{"compound": "BiSeI", "space_group": "Pnma", "method": "PBE+D3(BJ)", "calculated E_g^dir [eV]": 1.460, "lab value": "BiSeI (Pnma): smallest direct gap = 1.39 eV (film, room-temperature photoluminescence peak)"}
{"compound": "cubic manganese nickel nitride (Mn3NiN)", "space_group": "Pm-3m, cubic", "system": "ε = +1.5% along [001], all other strain components zero", "method": "DFT-PBE", "total magnetic moment per atom [μ_B/atom]": 1.53}
{"compound": "monoclinic Sb4P3I3", "space_group": "Pm, monoclinic", "system": "under 1 GPa", "method": "DFT-PBEsol", "lattice parameter a [angstrom]": 11.47, "b-axis length [angstrom]": 3.912, "lattice parameter c [angstrom]": 12.35, "density [g/cm^3]": 5.765, "mean NN distance [angstrom]": 2.755, "shortest Sb–X distance (X in the first shell) [angstrom]": 2.566}
{"compound": "NbBGe2", "space_group": "R3m", "system": "on the lattice of VBGe2", "method": "DFT-PBEsol", "mean NN distance [angstrom]": 2.307, "mean distance between the niobium site and the 3 closest atoms [angstrom]": 2.233}